First-principles data

crystal & space group & system & functional & remark & result & measured \\
\hline
Al$_6$PAs$_5$ & P3m1 & - & DFT (PBEsol) & - & heat of formation -0.45 eV/atom & - \\
FeO & Fm-3m & +2% biaxial strain in the (001) plane, other dimensions held & DFT-LDA & - & mean Fermi speed 2.903 10⁵ m/s; maximum spin magnetic moment on a single atom 3.492 μB; mean in-plane stress (negative in compression) 6.487 GPa & FeO (Fm-3m): ordered moment 4.03 μB (for Fe, for the composition Fe₀.₉₉O, at 8 K, by neutron diffraction, on a powder) \\
Nb$_3$SnPb$_2$O$_9$ & P$\bar{3}$m1 & - & DFT (PBE) & - & density of electronic states g(E) within roughly 0.4 eV on either side of the Fermi level 0.359 states/eV per atom & - \\
KRbCu2F6 & Fm-3m & - & DFT (PBE) & - & crystallographic density D$_x$ 4.375 g cm⁻³; ⟨d$_{NN}$⟩ 2.225 Å; lattice parameter a 8.219 Å; Cu-site bond length averaged over the 6 nearest neighbours 2.055 Å & - \\
Sb2SeTe2 & - & sheet, -1% uniaxial strain along a shortest lattice vector & DFT (PBEsol) & doubtful & E$_{vac}$ − E$_{VBM}$ 5.42 eV & - \\
LiCaPbNbO6 & F-43m & - & DFT (PBE) & doubtful: it includes the strain energy of another functional's geometry & heat of formation -1.93 eV/atom & - \\
Al$_2$B$_2$N$_3$Sb & P$\bar{6}$m2 & - & rev-vdW-DF2 & - & cell volume per atom 14.2 A^3/atom & - \\
CePd2Si2 & I4/mmm & - & PBE+U & - & maximum spin magnetic moment on a single atom 0.003 μB & ordered moment 0.62 μB (ThCr2Si2-type tetragonal, for Ce, neutron diffraction) \\
ordered Ga$_{0.5}$Al$_{0.5}$P & R3m & - & DFT (PBE) & - & Debye temperature derived from elastic moduli 472.6 K & - \\
PbCNi$_3$ & Pm$\bar{3}$m & - & DFT-LDA & - & bulk modulus K 214 GPa & - \\
PtCo$_2$Fe & Pmm2 & +0.8% strain applied along the [010] axis & LDA (VWN) & - & density of electronic states g(E) within roughly 0.2 eV on either side of the Fermi level 0.982 states/eV per atom; near-E$_F$ spin polarization -47.15 %; maximum spin magnetic moment on a single atom 2.677 μB & - \\
α-NaFeO2-type sodium indate & - & - & DFT-LDA & - & cell volume per atom 12.0 A^3/atom & - \\
Zn$_2$GeO$_3$ & P3m1 & - & r2SCAN+rVV10 & - & conduction-band effective mass 0.29 m0 & - \\
BiSbSeTe$_2$ & - & two-dimensional crystal, in-plane uniaxial ε = +3.2%, ⊥ shortest lattice translation, other dimensions kept constant & DFT (PBEsol) & - & harmonic mean of the directional hole effective masses 0.488 m0 & - \\
PbCdTe$_2$ & R3m & - & DFT (PBE) & - & harmonic mean of the directional hole effective masses 0.460 m0 & - \\
Hg2Zn5S6Te & R3m & +1% biaxial strain in the (0001) plane & DFT (PBEsol) & - & strain energy per atom 1.123 meV/atom; mean in-plane stress (negative in compression) 1.075 GPa & - \\
CaSrPI & Pmm2 & - & DFT-LDA & - & heat of formation -1.28 eV/atom & - \\
Al$_4$GaYN$_6$ & Cm & +1% (001) biaxial strain & PBE0@PBE & - & theoretical band-gap energy 4.55 eV & - \\
L10 FePt & P4/mmm & at 5 GPa & vdW-DF2 & - & density of electronic states g(E) within roughly 0.2 eV on either side of the Fermi level 0.627 states/eV per atom; mean Fermi speed 5.286 10⁵ m/s; near-E$_F$ spin polarization -41.97 %; maximum spin magnetic moment on a single atom 2.927 μB & FePt (P4/mmm): ordered moment 2.8 μB (for Fe, by neutron diffraction, on a bulk sample) \\
Sc$_2$Ge$_2$Te$_5$ & P$\bar{3}$m1 & - & hybrid DFT (HSE06) & - & theoretical band-gap energy 1.02 eV & - \\
B$_5$AlN$_4$P$_2$ & Cm & - & DFT (PBE) & - & theoretical band-gap energy 0.00 eV & - \\
titanium disulfide & - & two-dimensional crystal & PBE+SOC & - & CBM depth below vacuum 5.75 eV & - \\
HfTi3Si2Ge2 & Pm & - & DFT (PBEsol) & - & shortest Si–neighbor distance in the first coordination shell 2.477 Å; maximum first-shell bond length around silicon 2.918 Å & - \\
SnTiPbSrO$_6$ & R3m & +1.5% strain along [0001], no Poisson relaxation & DFT (PBE) & - & conduction-band effective mass 0.46 m0 & - \\